{"formula": "CaHfO3", "sg": "Pm-3m", "case": "on the lattice of CaTiO3", "xc": "DFT-PBE", "electron effective mass m* [m0]": 0.45}
{"formula": "SbB5N6", "sg": "Amm2", "xc": "DFT (LDA)", "calculated Eg [eV]": 0.00}
{"formula": "Ge3 Pd1 Pt3 Si1", "sg": "Pm", "case": "(010) biaxial strain, ε = +1.6%", "xc": "PBE+rVV10L", "density of states N(E) averaged over approximately EF ± 0.2 eV [states/eV per atom]": 0.259}
{"formula": "MoSnS4", "sg": "Cmmm", "xc": "PET-OMat-S (machine-learned potential)", "G_Hill [GPa]": 29.19, "Young's modulus (Voigt–Reuss–Hill average) [GPa]": 77.59, "Poisson's ratio (Voigt–Reuss–Hill average)": 0.329, "polycrystalline P-wave velocity [km/s]": 5.134, "aggregate shear-wave velocity VS [km/s]": 2.591, "θD from the mean sound velocity [K]": 309.5}
{"formula": "Hf1 O6 Sn1 Zn2", "sg": "R3", "case": "(10-10) biaxial strain, ε = +0.8%", "xc": "DFT-PBE", "E(ε) − E(0) [meV/atom]": 0.989, "average in-plane stress (σxx + σyy)/2 (tensile > 0) [GPa]": 1.583}
{"formula": "Pb2 S3 Sn1", "sg": "P-3m1", "xc": "DFT-PBE", "G_Hill [GPa]": 30.63, "Young's modulus (Voigt–Reuss–Hill average) [GPa]": 77.03, "elastic tensor component C11 [GPa]": 91.33, "elastic tensor component C12 [GPa]": 27.68, "elastic tensor component C13 [GPa]": 39.45, "elastic tensor component C33 [GPa]": 80.07}
{"formula": "zinc-blende InP", "sg": "F-43m", "xc": "GLLB-SC", "calculated direct band gap [eV]": 1.169, "experiment": "band gap = 1.35 eV (300 K)"}
{"formula": "Li1 Mg6 Mn1 O8", "sg": "P4/mmm", "case": "ε_biax = +2% in the (100) plane, all other strains zero", "xc": "DFT-PBEsol", "average nearest-neighbour interatomic distance [Å]": 2.047, "minimum first-shell coordination distance d_min of Li [Å]": 2.098, "longest Li bond length in the first coordination shell [Å]": 2.361}
{"formula": "α-cesium tin bromide", "case": "under 0.5 GPa", "xc": "DFT-PBE", "lattice parameter a [Å]": 5.849, "density [g/cc]": 4.078, "average nearest-neighbour interatomic distance [Å]": 3.167, "⟨d⟩ from the Sn site to its 6 NNs [Å]": 2.924, "experiment": "CsSnBr3 (Pm-3m) at ambient pressure: a = 5.802 Å (powder X-ray diffraction)"}
{"formula": "N1 Nb1 Ta1", "sg": "P3m1", "xc": "DFT-PBE", "frequency of the lowest Γ-point optical mode (negative values denote imaginary frequencies) [1/cm]": 124.7}
{"formula": "CdGeN2", "sg": "P3m1", "xc": "SevenNet-l3i5 (machine-learned potential)", "elastic tensor component C44 [GPa]": 44.48}
{"formula": "HfZr4CN4", "sg": "R3m", "case": "+1.5% biaxial strain in the (0001) plane", "xc": "optB86b-vdW", "calculated Eg [eV]": 0.00}